DFT results

| Crystal | Symmetry | System | expt. | Functional | Remark | Result |
|---|---|---|---|---|---|---|
| Fe₂In₃ | P-3m1, trigonal | +2% (0001) biaxial strain | - | r²SCAN | - | N(E) within ~0.2 eV of EF 0.345 states/eV per atom; degree of spin polarisation around EF -34.31 %; maximum local spin moment 2.779 μB; strain energy 8.457 meV atom⁻¹; average in-plane normal stress (+ tensile, − compressive) 3.334 GPa |
| CsRbNa₂SeS | C2, monoclinic | - | - | PET-MAD-S 1.6 (machine-learned potential) | - | average volume per atom 31 A^3/atom |
| ordered RuGe₀.₅Si₀.₅ | P2₁, monoclinic | - | - | LAK | doubtful: it includes the strain energy of another functional's geometry | formation energy -0.4 eV per atom |
| CI3F | Pnma | at 4.5 GPa | - | rVV10 | doubtful | me* 1.07 mₑ |
| tetragonal zircon BiVO4 | I41/amd | -1.6% biaxial strain in the (100) plane | - | MACE-MPA-0 (machine-learned potential) | - | strain energy 6.700 meV atom⁻¹; average in-plane normal stress (+ tensile, − compressive) -4.696 GPa |
| orthorhombic tridymite (silica) | C222₁, orthorhombic | - | SiO2 (P42/mnm): optical gap 8.75 eV (single crystal, 290 K, optical absorption threshold) | HSE06 | - | computed minimum vertical band gap 7.418 eV |
| zirconium monosulfide (ZrS) | P4/nmm, tetragonal | uniaxial [100] strain of +1% | unstrained ZrS (P4/nmm): volume 19.88 Å³/atom (diffraction) | MACE-MPA-0 (machine-learned potential) | - | average volume per atom 18 A^3/atom |
| MgAgInSe₂S | P1, triclinic | ordered P1 structure with 50% unlike-atom pairs | - | r²SCAN | - | relative energy E_rel (reference: Cm ordering) -12.40 meV atom⁻¹ |
| Al5P4Sb | R3m | - | - | PBEsol | - | formation energy -0.4 eV per atom |
| NaGaTe2 | P-4m2 | +1% biaxial strain in the (001) plane | - | GLLB-SC | - | computed energy band gap 1.1 eV |
| Nb6V | R-3 | +0.75% biaxial strain in the (0001) plane | - | r²SCAN | - | lattice strain Δd/d0 of the (0001) planes -1.063 % |
| ScPt₂Ag | P4/mmm, tetragonal | - | - | WC+SOC | - | computed energy band gap 0.0 eV |
| Y₆ScGaN₈ | P2/m, monoclinic | - | - | MACE-MPA-0 (machine-learned potential) | - | average volume per atom 14 A^3/atom |
| MnAu3Mg | P21/m | on the lattice of MnAu3Al | - | r²SCAN+rVV10 | - | magnetization M 0.8 μB per atom |
| CoRu₂Pd₃ | R32, rhombohedral | - | - | PBEsol+DMFT | - | largest local d moment surviving at long times in the paramagnet 1.267 μB; largest instantaneous d-shell moment m_inst 1.794 μB; m*/m_band 2.088 |
| WMn₂InB₄ | Pmmm, orthorhombic | - | - | BEEF-vdW | doubtful | formation energy -0.2 eV per atom |